[MGGAC] BeAg2TiO4 (space group I-42m) (remark: doubtful): hole mass (harmonic mean over directions) = 2.361 m_e
[OFR2] InZn2 (space group R-3m): density of states within about 0.2 eV of the Fermi level = 0.355 states/eV per atom, mean Fermi velocity = 11.58 10⁵ m/s
[r²SCAN] ZnHg3Te4 (space group R3m): volume = 33.7 Å³ per atom
[GGA-PBEsol] SrLuO4 (space group Cm): bulk modulus = 91 GPa
[r²SCAN] disilver trioxide (space group Fdd2), +1.5% uniaxial strain along [001]: lowest optical phonon at the zone centre (negative if imaginary) = 108.2 cm⁻¹
[GGA-PBEsol] TaV3Nb2Ru2 (space group Fmmm): density of states within about 0.4 eV of the Fermi level = 0.672 states/eV per atom, shear modulus (Hill average) = 96.76 GPa, Young's modulus (Hill average) = 254.9 GPa, highest zone-centre vibration of the computed cell = 297.4 cm⁻¹, energy of mixing from Ta2NbRu and V2NbRu in the P4/mmm structure = 33.53 meV/atom, Poisson's ratio (Hill average) = 0.317
[GGA-PBEsol] Pb5Se4Te (space group C2/m) (remark: without LO-TO splitting): highest zone-center phonon frequency = 134 cm⁻¹
[r²SCAN] SrCo2In2 (space group I4/mmm): bulk modulus = 82 GPa
[r²SCAN] davemaoite (calcium metasilicate) (space group Pm-3m), +3% biaxial strain in the (110) plane: lowest optical phonon at the zone centre (negative if imaginary) = 173.5 cm⁻¹, mean electronic relative permittivity = 3.582, long-wavelength refractive index (mean over directions) = 1.893 [experiment: unstrained CaSiO3 (wollastonite, P-1): refractive index 1.626 (single crystal, at 589 nm, mean of principal indices)]
[HSE] Cd3In2GaP3Se3 (space group Cm), at 2 GPa: lattice constant a = 7.131 Å, lattice constant b = 12.36 Å, lattice constant c = 7.298 Å, density = 5.278 g/cm³, mean distance to the nearest neighbour = 2.483 Å, shortest distance from Cd to its first shell of neighbours = 2.514 Å
[DFT-LDA] Mg2BeZnSe4 (space group I-42m): formation energy = -0.95 eV per atom
[HSE] LuTaSe4 (space group P2/c), -3% uniaxial strain along [010]: longest distance from Lu to its first shell of neighbours = 3.021 Å, mean transverse strain = 0.994 %
[r2SCAN+D3(BJ)] K2Li2Cd2Se3S (space group C2): hole mass (harmonic mean over directions) = 0.605 m_e
[WC] Rb4SSe (space group P4/mmm), -0.5% biaxial strain in the (001) plane: volume = 39.7 Å³ per atom
[r²SCAN] Mg2Zn5O7 (space group R3m): volume = 11.8 Å³ per atom
[rVV10] SnBrI3 (space group P21): bulk modulus = 9 GPa
[HISS] MnRu2Sb (space group Fm-3m): density of states within about 0.2 eV of the Fermi level = 0.258 states/eV per atom, spin polarisation near the Fermi level = 47.70 %, largest spin moment on one atom = 4.271 μB [experiment: ordered moment 4.4 μB (for Mn, neutron diffraction)]
[GGA-PBEsol] Na5Sn2 (space group R-3m): density of states within about 0.2 eV of the Fermi level = 0.258 states/eV per atom
[BEEF-vdW] Zn2ScPd2 (space group C2/m), on the lattice of Mg2ScPd2: density of states within about 0.2 eV of the Fermi level = 0.535 states/eV per atom
[r2SCAN+D3(BJ)-ATM] In5AlN6 (space group Cmmm): volume = 11.9 Å³ per atom
[optB88-vdW] In8As5Sb3 (space group R3m) (remark: doubtful: it includes the strain energy of another functional's geometry): formation energy = -0.14 eV per atom
[r²SCAN] Sb3Al2AsN2P2 (space group Cm), on the lattice of In3Al2AsN2P2: density of states within about 0.2 eV of the Fermi level = 0.249 states/eV per atom
[GGA-PBEsol] HfTeF2 (space group R3m): elastic constant C13 = 53.05 GPa, elastic constant C33 = 160.0 GPa, elastic constant C44 = 40.72 GPa, Poisson's ratio (Hill average) = 0.318, longitudinal speed of sound in a polycrystal = 4.416 km/s, transverse speed of sound in a polycrystal = 2.281 km/s
[r²SCAN] MnCoGa (space group I4mm): elastic constant C12 = 135.0 GPa, elastic constant C13 = 128.3 GPa, elastic constant C33 = 199.2 GPa, elastic constant C44 = 107.2 GPa, largest spin moment on one atom = 3.623 μB, Poisson's ratio (Hill average) = 0.299